First-principles data

Experiment gives CaC2 (I4/mmm) a highest zone-centre phonon of 1858 cm⁻¹ (Raman). DFT-PBEsol predicts that CaC2-III (C2/m) (remark: without LO-TO splitting) has a highest zone-center phonon frequency of 1886 cm⁻¹.
DFT-HSE06 gives Co2RuFeZr2Sc2 (I4mm) (remark: without LO-TO splitting) a highest zone-center phonon frequency of 316 cm⁻¹.
PET-OMat-S+D3(BJ) (machine-learned potential) gives Ga2TeS (P-3m1) (remark: without LO-TO splitting) a highest zone-center phonon frequency of 301 cm⁻¹.
PET-OMAD-S (machine-learned potential) predicts that CaZnGa2Al (I-4m2) (+3% biaxial strain in the (001) plane, other dimensions held) (remark: without LO-TO splitting) has a highest zone-center phonon frequency of 245 cm⁻¹.